Calculated properties

We ran HSE06 on Si2GeSn (R3m) (+0.8% biaxial strain in the (0001) plane) and found that its calculated band gap is 0.5 eV.

When trigonal TiZnB (P-3m1, trigonal) is calculated with LDA (remark: doubtful: it includes the strain energy of another functional's geometry), the energy of formation is -0.6 eV per atom.

When triclinic AgCuCdSnSeS$_{3}$ (P1, triclinic) (+1.5% biaxial strain in the (010) plane) is calculated with LDA, the volume is 23 Å³ per atom.

When monoclinic Rb$_{2}$CaPbO$_{4}$ (P2/m, monoclinic) is calculated with HLE17, the hole mass (harmonic mean over directions) is 1.817 m_e.

When tetragonal Rb$_{2}$AgF$_{5}$ (P4/mmm, tetragonal) is calculated with HSE06, the volume is 21 Å³ per atom.

We ran r²SCAN+rVV10 on tetragonal NiPt$_{5}$Fe$_{2}$ (I4/mmm, tetragonal) (-3.6% biaxial strain in the (001) plane) and found that its volume is 14 Å³ per atom.

When cubic Ti$_{3}$InN (Pm-3m, cubic) (+1.5% uniaxial strain along [001]) is calculated with r2SCAN, the lowest optical phonon at the zone centre (negative if imaginary) is 165.3 cm⁻¹.

We ran HSE06 on monoclinic GeSe$_{2}$O$_{6}$ (P2$_{1}$/c, monoclinic) (+1% biaxial strain in the (100) plane, other dimensions held) and found that its calculated band gap is 5.7 eV. Experiment gives unstrained GeSe2O6 (P21/c) a band gap of 5.27 eV (powder, optical diffuse reflectance).

When Pb5S3Se2 (R-3m) (-3% uniaxial strain along [0001]) is calculated with CAM-B3LYP, the volume is 28 Å³ per atom.

When monoclinic Ta$_{2}$W$_{2}$CN$_{3}$ (Pm, monoclinic) is calculated with MACE-MPA-0 (machine-learned potential), the shear modulus (Hill average) is 137.0 GPa, the Young's modulus (Hill average) is 364.7 GPa, the Poisson's ratio (Hill average) is 0.331, the longitudinal speed of sound in a polycrystal is 5.929 km/s, the transverse speed of sound in a polycrystal is 2.981 km/s and the elastic Debye temperature is 453.8 K.

We ran r2SCAN on NbZr2TiN2 (Amm2) and found that its energy of formation is -1.3 eV per atom.

We ran HSE06 on rhombohedral VO (R-3m, rhombohedral) and found that its density of states within about 0.2 eV of the Fermi level is 0.448 states/eV per atom and its mean Fermi velocity is 8.213 10⁵ m/s.